trigonal AlMo4N6 (No. 162) | r²SCAN | atomic volume: 10 Å³/atom
orthorhombic Au2InAl2Sn (No. 36) | r²SCAN | formation enthalpy: -0.3 eV/atom
BaAu (Cmcm), (101) surface | r²SCAN | E_surf: 0.5 J/m2
hexagonal Ni7Cu4Zn (No. 173) | r²SCAN | bulk modulus: 181 GPa
tetragonal La5InSe4 (No. 87) | r2SCAN+rVV10 | atomic volume: 30 Å³/atom
Ga5O7 (Pc), neutral Ga vacancy, Ga-rich | r²SCAN | formation energy: 0.4 eV
tetragonal Zr2Se (No. 129) | r2SCAN+rVV10 | atomic volume: 21 Å³/atom [experiment: Zr2Se (Pnnm): volume = 19.98 Å³/atom (diffraction)]
ZrAu (P4/nmm), (110) surface | LDA | E_surf: 1.7 J/m2